First-principles data

crystal  symmetry  system  theory  remark  result  lab value
Mo2IrO6  P-3m1  -  DFT-HSE06  not the ground state  N(E) within ~0.2 eV of EF 0.113 states/eV per atom; spin polarization near EF 8.07 %; largest atomic spin magnetic moment 1.438 μ_B  -
CaRuC  P4/nmm  at 6 GPa  r2SCAN+SOC  -  N(E) within ~0.2 eV of EF 0.500 states/eV per atom  -
tetragonal TaTiN  P4/nmm  -  DFT-PBEsol  -  N(E) within ~0.2 eV of EF 1.022 states/eV per atom; Hill shear modulus 81.26 GPa; isotropic Young's modulus in the Voigt–Reuss–Hill (VRH) scheme 216.2 GPa; elastic stiffness coefficient c11 302.4 GPa; elastic stiffness coefficient c12 200.2 GPa; elastic stiffness coefficient c13 187.1 GPa  -
hexagonal ordered Ta₀.₅Nb₀.₅C  P6̄m2  20 GPa  optB88-vdW  -  N(E) within ~0.2 eV of EF 0.380 states/eV per atom; Fermi-surface average of vF 4.648 10⁵ m/s  -
monoclinic PdCu₂F₅  C2/m  -  vdW-DF-cx  doubtful: the average over energy may be far from the value at the Fermi level itself, and can even change the other way  N(E) within ~0.2 eV of EF 0.413 states/eV per atom  -
orthorhombic IrCo₂GeSi₂  Amm2  -  DFT (LDA)  -  N(E) within ~0.2 eV of EF 0.666 states/eV per atom; largest atomic spin magnetic moment 0.000 μ_B; spin polarization near EF -6.88 %  -
rhombohedral VPd₂Au  R3̄m  -  DFT (LDA)  -  N(E) within ~0.2 eV of EF 0.922 states/eV per atom; Fermi-surface average of vF 4.033 10⁵ m/s  -
orthorhombic BaSrCuP₂  Cmc2₁  -  DFT-r2SCAN  -  N(E) within ~0.2 eV of EF 0.572 states/eV per atom  -
tetragonal CaAu₄In₂  I4/mmm  -3% (100) biaxial strain, out-of-plane dimension fixed  DFT-PBEsol  -  N(E) within ~0.2 eV of EF 0.297 states/eV per atom; strain energy per atom 26.73 meV atom⁻¹; mean in-plane stress σ∥ (positive = tensile) -7.666 GPa  -
tetragonal Ta₈Si  I4/mmm  -  mBEEF  -  N(E) within ~0.2 eV of EF 0.867 states/eV per atom  -
MgAuP  P63/mmc  at 12 GPa  DFT-r2SCAN  -  N(E) within ~0.2 eV of EF 0.088 states/eV per atom  -
monoclinic Pd₅Sn  C2/m  lattice fixed to that of Au₅Sn  DFT (LDA)  -  N(E) within ~0.2 eV of EF 0.781 states/eV per atom  -
WTl2OF5  I4mm  -  DFT-PBEsol  doubtful: the average over energy may be far from the value at the Fermi level itself, and can even change the other way  N(E) within ~0.2 eV of EF 0.608 states/eV per atom  -
tetragonal Nb₃Au₂  I4/mmm  -  DFT-PBEsol  -  N(E) within ~0.2 eV of EF 0.690 states/eV per atom; Hill shear modulus 66.05 GPa; isotropic Young's modulus in the Voigt–Reuss–Hill (VRH) scheme 178.1 GPa; elastic stiffness coefficient c11 260.1 GPa; elastic stiffness coefficient c12 173.6 GPa; elastic stiffness coefficient c13 147.9 GPa  -
cubic CrI₃  Pm3̄m  -  optB86b-vdW+U  -  N(E) within ~0.2 eV of EF 1.489 states/eV per atom; Fermi-surface average of vF 2.763 10⁵ m/s; spin polarization near EF 11.90 %; largest atomic spin magnetic moment 4.507 μ_B  CrI3 (R-3): ordered moment = 3 μB (for Cr, 4 K, neutron powder diffraction)
tetragonal ScTiFe₂C  P4/mmm  -  DFT-r2SCAN  doubtful: a missing or small moment may come from starting with too little spin, or none  N(E) within ~0.2 eV of EF 1.065 states/eV per atom  -